crystal & symmetry & system & method & remark & result & measured \\
\hline
CsMgF3 & Pm-3m & on the lattice of RbMgF3 & DFT (PBEsol) & doubtful & directional harmonic mean hole mass ⟨1/m_h*⟩⁻¹ 1.074 m₀ & - \\
Sr3MgPtO6 & R-3c & +0.8% uniaxial strain along [1-100] & DFT-LDA & doubtful & CBM effective mass 3.72 m₀ & - \\
rock-salt ZrC & Fm-3m & - & DFT (PBE) & - & ρ_calc 6.566 g/cc; average nearest-neighbor distance 2.355 Å; unit-cell edge length a 4.709 Å; ⟨d_NN⟩ (Zr site, 6-fold coordination) 2.355 Å & density 6.46 g/cm³ (fcc), a = 4.686 Å (NaCl type (B1)) \\
InAlN2 & I-42d & +3.6% biaxial strain in the (001) plane & DFT (PBEsol) & doubtful & static dielectric constant κ 11.6 & - \\
Hf3NbO8 & P4/mmm & - & DFT (PBE) & - & ΔE_f -3.09 eV per atom & - \\
Zn7S6Se & Imm2 & (001) in-plane biaxial strain of -1.5%, no out-of-plane cell relaxation & MACE-MPA-0 (machine-learned potential) & - & strain energy per atom 4.467 meV per atom; average in-plane stress (tensile positive) -2.397 GPa & - \\
WPI & - & sheet, -1.5% biaxial strain in its plane & DFT (PBE) & - & lowest optical-branch frequency at the BZ center (negative for an imaginary mode) 87.08 cm⁻¹ & - \\
polar orthorhombic ZrO2 & - & -3% (001) biaxial strain & DFT (PBEsol) & - & strain energy per atom 30.67 meV per atom; average in-plane stress (tensile positive) -14.74 GPa & - \\
Ba2Ti2N3F3 & Cm & (010) in-plane biaxial strain of +2.4%, no out-of-plane cell relaxation & DFT (PBE) & - & electronic density of states near the Fermi level (within about 0.2 eV) 0.247 states/eV per atom; strain energy per atom 7.163 meV per atom; average in-plane stress (tensile positive) 3.065 GPa & - \\
AlPb2NbO6 & Pmm2 & on the lattice of ScPb2NbO6 & DFT (PBE) & doubtful & CBM effective mass 1.35 m₀ & - \\
CoZrH3 & Cmcm & spins alternating (001) planes & DFT-LDA & - & electronic density of states near the Fermi level (within about 0.2 eV) 0.504 states/eV per atom; largest local spin magnetic moment μ_spin 0.000 μ_B & - \\
BAs & P63/mmc & +1% (0001) biaxial strain & r²SCAN+rVV10 & doubtful: the gap is so narrow that the bands may be crossed or inverted & theoretical band gap E_g 0.07 eV & unstrained BAs (cubic (zinc blende), F-43m): band gap 1.82 eV (single crystal, 300 K, UV-visible absorption) \\
LaBiAl2O6 & I-42m & ε_[001] = -0.5%, uniaxial & LAK & doubtful & directional harmonic mean hole mass ⟨1/m_h*⟩⁻¹ 1.409 m₀ & - \\
TiAl & P-6m2 & (11-20) in-plane biaxial strain of +1.6%, no out-of-plane cell relaxation & PET-OMat-S (machine-learned potential) & - & strain energy per atom 6.658 meV per atom; average in-plane stress (tensile positive) 3.885 GPa & - \\
ScInAl2O6 & P-3m1 & at 3 GPa & GW (G0W0 from PBE) & - & theoretical smallest valence-to-conduction band gap at the same k-point 5.078 eV & - \\
Al4PAs2Sb & Pm & - & WC & doubtful: it includes the strain energy of another functional's geometry & ΔE_f -0.38 eV per atom & - \\
In2TeSe & Cm & Cm-type order, 41% pairs of dissimilar atoms & MACE-MPA-0+D3(BJ) (machine-learned potential) & - & V/N 32.6 Å³/atom & - \\
PbCdS2 & I4/mcm & - & r2SCAN meta-GGA & - & theoretical smallest valence-to-conduction band gap at the same k-point 0.374 eV & - \\
WAs2 & I4/mmm & - & DFT (PBE) & - & V/N 19.0 Å³/atom & - \\
WMoSe4 & - & freestanding sheet & DFT (PBEsol) & - & electron affinity 5.02 eV & - \\
In2S3 & R-3c & - & revPBE+D3 & - & V/N 22.4 Å³/atom & volume 21.83 Å³/atom (diffraction) \\
Al4TeSeS2 & - & freestanding sheet & PBE+D3(BJ) & doubtful & ionization energy 5.24 eV & - \\
In3AlO6 & R3 & - & DFT (PBEsol) & - & theoretical smallest valence-to-conduction band gap at the same k-point 1.601 eV & - \\
hexagonal ZnS & - & +2% (0001) biaxial strain & Stillinger-Weber (force field) & - & strain energy per atom 4.481 meV per atom; average in-plane stress (tensile positive) 1.860 GPa & - \\
cubic Na3SbSe4 & - & (001) in-plane biaxial strain of +2%, no out-of-plane cell relaxation & DFT (PBEsol) & without LO-TO splitting & maximum zone-center phonon frequency (no LO-TO splitting) 244 cm⁻¹ & - \\
In3Ga3Al2N8 & Cm & -3% (100) biaxial strain & DFT (PBE) & - & V/N 12.4 Å³/atom & - \\
PdNiSi & F-43m & - & DFT-LDA & - & V/N 13.7 Å³/atom & - \\
BiNb2SbS4 & P-3m1 & +1% (0001) biaxial strain & DFT-LDA & doubtful & electronic density of states near the Fermi level (within about 0.2 eV) 0.234 states/eV per atom & - \\
CuGaAl & Fmmm & (001) in-plane biaxial strain of +3%, no out-of-plane cell relaxation & DFT (PBE) & - & electronic density of states near the Fermi level (within about 0.2 eV) 0.354 states/eV per atom & - \\
Ti2NbCN2 & Amm2 & - & PET-OMAD-S (machine-learned potential) & - & ΔE_f -1.46 eV per atom & - \\
Hf4Se7Te & Pm & +3% (001) biaxial strain & PBE+D3(BJ) & doubtful: the gap is so narrow that the bands may be crossed or inverted & theoretical band gap E_g 0.12 eV & - \\
ZrTe2 & P-3m1 & (0001) in-plane biaxial strain of +2.25%, no out-of-plane cell relaxation & PBE+D3(BJ) & - & lowest optical-branch frequency at the BZ center (negative for an imaginary mode) 100.1 cm⁻¹ & - \\